Simulation summary

ScCo3SiC [P6/mmm, #191] by r2SCAN -> G-modulus 122.3 GPa, Young's modulus (Y) 311 GPa
Fe6Zn [R-3m, #166], (11-23) facet by r2SCAN -> workfunction 4.23 eV
LaTi2Pd2 [C2/m] by r2SCAN -> bulk modulus B 96 GPa
CaFeC [P4/nmm, #129], (001) facet by r2SCAN+rVV10 -> E_surf 0.76 J/m2
HgIn2Te2 [P21/m], (013) surface by r2SCAN (remark: perhaps lowered by a distortion) -> E_surf 0.22 J/m2
chalcopyrite-type ZnSiP2 by r2SCAN -> magnetization M 0.00 μB/atom
wurtzite-derived MgGeN2 by r2SCAN+rVV10 -> calculated bandgap energy 3.29 eV; vs measured: MgGeN2 (Pna21): band gap = 4.28 eV (film, optical transmittance)
Pd20Au3Ge6 [Fm-3m, #225], double counting: fixed, bands: pbesol, kelvin: 600 by PBEsol+DMFT at 600 K with a fixed double counting, paramagnetic -> charge gap of the paramagnetic DMFT solution 0.0 eV, correlation-induced mass enhancement calculated with DMFT 1.03, coefficient of the T-linear electronic heat capacity per formula unit in DMFT 22.5 mJ/(mol K²), local magnetic moment at long times in dynamical mean-field theory 0.00 μ_B, equal-time local moment from DMFT 0.715 μ_B
Fe2CoAl4 [I4/mmm, #139] by r2SCAN+DMFT at 600 K with a fixed double counting, paramagnetic -> charge gap of the paramagnetic DMFT solution 0.0 eV, correlation-induced mass enhancement calculated with DMFT 1.50, coefficient of the T-linear electronic heat capacity per formula unit in DMFT 9.8 mJ/(mol K²), largest DMFT instantaneous on-site magnetic moment (z component) 1.65 μ_B, maximum persistent local magnetic moment along one axis in the paramagnetic state (DMFT) 0.40 μ_B
Fe4AlGe [P3m1, #156], (11-20) facet by r2SCAN -> E_surf 1.47 J/m2
Sc3Ir2In3 [P-62m, #189], (10-10) facet by r2SCAN -> E_surf 1.30 J/m2
Mn5Ir [Cmmm, #65], (111) facet by r2SCAN -> E_surf 2.02 J/m2
MgCdZn2Te4 [I-4] by HSE06 -> calculated minimum direct band gap 2.25 eV
Li2BeI4 [I-4], (101) surface by r2SCAN+rVV10 -> E_surf 0.28 J/m2
CoGa2Al6 [P-62m] by r2SCAN -> bulk modulus B 86 GPa
Hf3ZrN4 [P63/mmc] by r2SCAN -> formation energy from the elements -1.91 eV/atom